DFT results

formula; space group; system; experiment; functional; remark; result
CaMn3O4; Pm-3m, No. 221; -; -; r2SCAN+U; -; E_f -2.3 eV per atom
Y2Cu2O5; Pna21; (110) surface; -; r2SCAN+U+rVV10; -; surface energy 1.4 J m⁻²
Rb2BaMo2O8; R-3m; -; optical gap = 4.4 eV (UV/Vis-NIR absorption edge); hybrid DFT (HSE06); -; calculated energy gap 6.0 eV
Zr5Sb3N; P63/mcm, No. 193; -; -; DFT (r2SCAN); -; cell volume per atom 20 Å3/atom
Ga2Al2GeSb2Te; P222, No. 16; -; -; DFT (r2SCAN); -; "density 4.74 g/cm3; ΔE vs. competing phases 11 meV/atom; energy of cohesion 3.26 eV per atom"
Zn2BeSe3; Cc, No. 9; -; -; DFT (r2SCAN); -; "density 5.03 g/cm3; ΔE vs. competing phases 11 meV/atom; energy of cohesion 3.26 eV per atom"
Rh5Zn2In5; Pmn21, No. 31; -; -; r2SCAN+rVV10; -; E_f -0.4 eV per atom
NiAlTe2; P-3m1, No. 164; -; -; r2SCAN+rVV10; -; "density 5.48 g/cm3; ΔE vs. competing phases 175 meV/atom; energy of cohesion 3.68 eV per atom; D(E_F) 0.36 per eV per atom"
SbC2N2F5; Cmcm, No. 63; (001) slab; -; r2SCAN+rVV10; -; surface energy 0.1 J m⁻²
Zr15Ag2Hg2Sb; R-3c, No. 167; -; -; r2SCAN+rVV10; -; total magnetic moment per atom 0.0 μB per atom
CsPd2AlGe; P4/nmm, No. 129; -; -; r2SCAN+rVV10; -; "crystal elongation from the Wulff construction 1; ECS flatness 1.64; Wulff area fraction of the main facet family 31 %; area-weighted mean surface energy from the Wulff construction 0.67 J m⁻²; formation energy at a particle size of 5 nm -0.212 eV per atom; Wadell sphericity of the Wulff polyhedron 0.91"
AgCuHgSnS4; I-4, No. 82; -; -; DFT (r2SCAN); -; calculated energy gap 0.0 eV
SrNdSbS4; Pnma, No. 62; -; -; derived from HSE06, and from the study of doping limits (r2SCAN+rVV10, against HSE06's band edges); -; energy difference between the n-type and p-type doping limits 0.43 eV
eulytine (bismuth orthosilicate); -; -; -; DFT (r2SCAN); -; "self-trapped electron level depth 2.69 eV; self-trapping energy of the electron polaron 0.83 eV"
Y3O4; Cmcm, No. 63; -; -; DFT (r2SCAN); -; "shear modulus G 78 GPa; modulus of elasticity in tension 202 GPa"
YPt3Cu6Au3; Imm2; (100) surface; -; DFT (r2SCAN); -; surface energy 1.5 J m⁻²
RhSnBr5; P21, No. 4; (001) slab; -; DFT (r2SCAN); -; surface energy 0.0 J m⁻²
aluminum nitride; R-3, No. 148; -; AlN (P63mc): bulk modulus = 200 GPa; DFT (r2SCAN); -; bulk elastic modulus 177 GPa
magnesium orthosilicate; Cmc21, No. 36; (130) slab; -; DFT (r2SCAN); -; valence band maximum below the vacuum level 5.6 eV
ZrCu2As2; P-3m1, No. 164; -; -; r2SCAN+rVV10; -; "density 7.23 g/cm3; ΔE vs. competing phases 6 meV/atom; energy of cohesion 4.66 eV per atom; D(E_F) 0.13 per eV per atom"
Sr2NiO3; Immm, No. 71; -; -; DD-r2SCANH with spin-orbit coupling; -; energy by which the lowest direct gap exceeds the band gap with the DD-r2SCANH functional 0.12 eV
Ga3P6N13; R3m, No. 160; -; -; DFT (r2SCAN); -; "shear modulus G 98 GPa; modulus of elasticity in tension 243 GPa"
Cu5MnSe4; Imma, No. 74; -; -; DFT (r2SCAN); -; bulk elastic modulus 73 GPa
Mg2HfTe4; Cmmm, No. 65; -; -; r2SCAN+rVV10; -; E_f -0.9 eV per atom
SnTa2TeO10; P1, No. 1; (110) slab; -; DFT (r2SCAN); -; surface energy 1.1 J m⁻²
YCo2B4; Immm, No. 71; -; -; DFT (r2SCAN); -; cell volume per atom 10 Å3/atom
RbWO3; Pm-3m, No. 221; (100) slab; -; DFT (r2SCAN); on the WO2 side of (100), next to O and W; "dissociative adsorption barrier of gas-phase H2 (r2SCAN) 0.49 eV; dissociation barrier of adsorbed H2 (r2SCAN) 0.86 eV; r2SCAN transition-state energy for H2 dissociation 0.49 eV; r2SCAN energy of H2 fragments coadsorbed on neighboring sites 0.08 eV"
silver aluminium sulfide; P-4m2, No. 115; -; AgAlS2 (P3m1): volume = 18.14 Å³/atom (diffraction); r2SCAN+rVV10; -; cell volume per atom 21 Å3/atom
zirconium mononitride; P63/mmc, No. 194; -; ZrN (Fm-3m): formation enthalpy = -87 kcal/mol (298 K); DFT (r2SCAN); -; E_f -2.0 eV per atom
MgW2O6; P42/mnm, No. 136; -; -; r2SCAN+rVV10; -; total magnetic moment per atom 0.0 μB per atom
Lu3Mg2GaGe2O12; I41/a; (101) surface; -; DFT (r2SCAN); may be polar; surface energy 1.6 J m⁻²
Zr2Au2N; R-3m, No. 166; (0001) slab; -; DFT (r2SCAN); -; E_ad (intact H2O, r2SCAN) -0.30 eV